Crystal	Symmetry	System	Functional	Remark	Result	experimental value
trigonal silver scandium zirconium telluride (AgScZr2Te6)	P312	-	r²SCAN	-	volume 30.5 Å³/atom	-
Li6Ca3MgP2N8	P1	-	r²SCAN	-	volume 11.1 Å³/atom	-
orthorhombic Zr-Cu-Au compound Zr6CuAu2(100) surface	Fmmm	-	r²SCAN	-	work function 3.75 eV	-
monoclinic CdMgGe2N4	Pc	-	HSE06+D3	-	formation energy -0.40 eV/atom	-
Zr2Si	I4/mcm	(312) surface	r²SCAN	-	work function 3.69 eV	-
tetragonal HgAg2GeS4(001) surface	I-42m	-	r²SCAN	-	ionization potential 5.32 eV	-
monoclinic yttrium thorium silicide (YThSi2)	P2_1/m	-	r²SCAN	-	magnetic moment 0.00 μB/atom	-
cubic iridium germanide (IrGe2)	Fm-3m	(110) face	r²SCAN	-	surface energy 1.03 J/m2	-
orthorhombic sodium tantalum niobium oxide (Na2TaNbO4)	Pmma	-	HSE06 with spin-orbit coupling	-	excess of the least direct gap over the band gap by HSE06 with spin-orbit coupling 0.09 eV; narrowing of HSE06's band gap by spin-orbit coupling 0.03 eV	-
tetragonal Co-Ni-Pt compound Co4Ni3Pt8	I4/mmm	-	GGA-PBEsol	the magnetic order is undecided	magnetic moment 0.82 μB/atom	-
orthorhombic SiTe3(010) surface	Pnma	-	r²SCAN	on (010), next to Te	barrier to splitting gaseous H2 in r2SCAN 0.81 eV; energy of H2's fragments side by side in r2SCAN -0.13 eV; transition-state energy for splitting H2 in r2SCAN 0.81 eV	-
hexagonal Sr-Ca-Rh-Pd compound Sr3Ca3RhPd2(12-30) surface	P-6	-	r²SCAN	-	surface energy 0.62 J/m2	-
rhombohedral magnesium nickel titanium nitride (Mg3NiTi4N8)	R-3m	-	r²SCAN	-	formation energy -1.40 eV/atom	-
triclinic Nb4O11	P1	-	r²SCAN	-	computed least direct gap 2.89 eV	-
orthorhombic sodium metatantalate	Pnma	-	r²SCAN	-	computed band gap 3.23 eV	band gap 4.0 eV (perovskite, approximate)
Re3As7	Im-3m	no spin	r2SCAN+rVV10	-	density 10.67 g/cm³; cohesive energy 4.59 eV/atom; states at Fermi level 0.559 per eV per atom	-
monoclinic magnesium tungsten oxide (Mg2WO6)	C2/c	-	r2SCAN+U	-	volume 11.5 Å³/atom	-
monoclinic Mo12In3RbTe5S7	Pm	-	HSE	-	computed least direct gap 0.07 eV	-
Zr5Pb2B8	P-6m2	-	r²SCAN	-	density 7.91 g/cm³; energy above competing phases 47 meV/atom; cohesive energy 6.43 eV/atom; states at Fermi level 0.27 per eV per atom	-
half-Heusler SnPtHf	-	neutral Hf vacancy (VHf)	r²SCAN	-	change of the net moment by a vacancy 0.00 μB	-
cubic La3SbTe3	P2_13	-	GGA-PBEsol	-	formation energy -1.55 eV/atom	-
2H delafossite copper aluminum dioxide	-	-	GGA-PBEsol	-	volume 9.9 Å³/atom	volume 9.99 Å³/atom (diffraction)
CsLaTe2	R-3m	(0001) surface	r²SCAN	-	ionization potential 2.18 eV	-
Hf2TiN3	I4/mmm	dilute O solute	r²SCAN	-	heat of solution of O on N's site -4.22 eV; heat of solution of O on N's site at saturation 1.03 eV; change of volume by one atom of O on N's site 0.7 Å³	-